Simulation summary

KSrHfBiO6 (F-43m)
functional: PBE
V/N: 15 A^3/atom

FeCoPtNi (Pmmm), +2% biaxial strain in the (001) plane
functional: PBEsol
V/N: 12 A^3/atom

Ba2CrVS6 (P-3m1)
functional: PBEsol
DOS within ~0.2 eV of E_F: 0.381 states/eV per atom
spin polarisation near the Fermi level: 53.11 %
maximum spin magnetic moment on a single atom: 2.038 μ_B

CdCu3S4 (P3m1)
functional: SevenNet-0 (machine-learned potential)
V/N: 19 A^3/atom

Sc2InN3 (P-3m1), +1% isotropic strain within the (10-10) plane
functional: LDA
calculated E_g^dir: 1.306 eV

GaMn (P4/mmm), fixed NiMn cell
functional: r2SCAN+rVV10
DOS within ~0.4 eV of E_F: 1.118 states/eV per atom
maximum spin magnetic moment on a single atom: 2.497 μ_B

ZrSeS (P3m1)
functional: r2SCAN+D3(BJ)
volumetric mass density: 4.591 g cm⁻³
mean nearest-neighbour distance: 2.604 Å
lattice constant a: 3.729 Å
c: 12.15 Å
average distance from the Zr site to its 6 nearest neighbors: 2.626 Å

TaVN2 (P-6m2), +1% biaxial strain in the (0001) plane
functional: PBEsol
V/N: 10 A^3/atom

InGaO3 (R-3)
functional: PBE
remark: without LO-TO splitting
highest Γ-point phonon frequency: 610 1/cm

Au2Bi (Fd-3m), at 1 GPa
functional: PET-OMAD-S (machine-learned potential)
V/N: 21 A^3/atom
observed: Au2Bi (Fd-3m) at ambient pressure: volume 20.87 Å³/atom (diffraction)

SnGeSeTe (Pmm2)
functional: PET-MAD-S 1.6 (machine-learned potential)
V/N: 29 A^3/atom

Hg4SSeTe2 (P4/mmm)
functional: r2SCAN+rVV10
remark: doubtful: it includes the strain energy of another functional's geometry
enthalpy of formation: 0.0 eV per atom

ordered Ge1.5Si1.5N4 (Pm), +2% axial strain in the [001] direction
functional: LDA
calculated E_g^dir: 3.137 eV

CaB6 (Pm-3m)
functional: PET-OMAD-S (machine-learned potential)
longitudinal acoustic velocity (polycrystalline average): 9.841 km/s
S-wave velocity of the polycrystalline material: 5.447 km/s
θ_D from elastic constants: 837.1 K
observed: Debye temperature 1085 K

LuSc2N3 (Immm), +1.6% axial strain in the [001] direction
functional: PBE
remark: without LO-TO splitting
highest Γ-point phonon frequency: 530 1/cm

Ga4NPAs2 (P-42m), at 2 GPa
functional: PBEsol
lattice constant a: 5.268 Å
c: 5.293 Å
volumetric mass density: 5.355 g cm⁻³
mean nearest-neighbour distance: 2.168 Å
avg. 1NN shell distance (Ga site): 2.043 Å

scandium(III) nitride (Fm-3m), fixed InN cell
functional: PET-OMat-S (machine-learned potential)
polycrystalline shear modulus in the Voigt-Reuss-Hill approximation: 100.1 GPa
Hill Young's modulus E_H: 231.2 GPa
C11: 187.8 GPa
C12: 73.72 GPa
C44: 145.8 GPa
Poisson's ratio ν_H in the Hill approximation: 0.155

Sn4GeC3 (P-43m)
functional: PET-MAD-S 1.6 (machine-learned potential)
enthalpy of formation: 0.8 eV per atom

cubic caesium lead bromide, [001]–[110] shear strain: +1.8%
functional: HSE06@PBE
calculated E_g^dir: 1.949 eV

β-InSe (P63/mmc), -4.5% biaxial strain in the (0001) plane
functional: PET-OMAD-S+D3(BJ) (machine-learned potential)
V/N: 26 A^3/atom

Sn3GeSi2N8 (Imm2), -1.6% isotropic strain within the (010) plane
functional: PBEsol
hole effective mass (harmonic mean over directions): 0.807 m₀
total energy per atom referenced to zero strain: 8.937 meV atom⁻¹
average in-plane normal stress (+ tensile, − compressive): -7.967 GPa

Fe2OF3 (Cmcm)
functional: PET-OMat-S (machine-learned potential)
remark: not the ground state
V/N: 12 A^3/atom

tetragonal TlS (I4/mcm), on the lattice of TlSe
functional: PBE
remark: without LO-TO splitting
highest Γ-point phonon frequency: 272 1/cm

ordered In0.5Al0.5P (P-4m2), -1.5% isotropic strain within the (001) plane
functional: PBE
one-third of the trace of the high-frequency dielectric tensor: 9.249